DFT results

Q: What does r²SCAN give for the V₃N (010) surface (Cmc2₁)?
A: The surface formation energy is 2.6 J m⁻².

Q: What does HSE06 give for BeB₂CN₄ (Pmmn)?
A: The computed direct gap Eg^dir is 3.87 eV, the density is 1.88 g/cc and the energy above the convex hull of competing phases is 31 meV atom⁻¹.

Task: estimate the r²SCAN result for YGeI (P-3m1).
Answer: principal plasma energy ratio ħω_p,mid/ħω_p,max 1, solar-weighted absorptance of a planar surface 53 %, daylight transmittance at a film thickness of 200 nm 0.00 %, −ε′/ε″ (555 nm) 0.00, reflectance at 555 nm 37 % and reflectance difference between polarizations at 555 nm 5 points

Q: What does linear response in r²SCAN give for AlB2-type NbB₂ (P6/mmm) (spin-orbit: if heavy)?
A: The electron-phonon mass enhancement parameter λ is 0.81.
As measured, NbB2 (P6/mmm) has an electron–phonon coupling constant of 0.36 (polycrystal, by McMillan's formula, McMillan formula from calorimetric Tc and Debye temperature).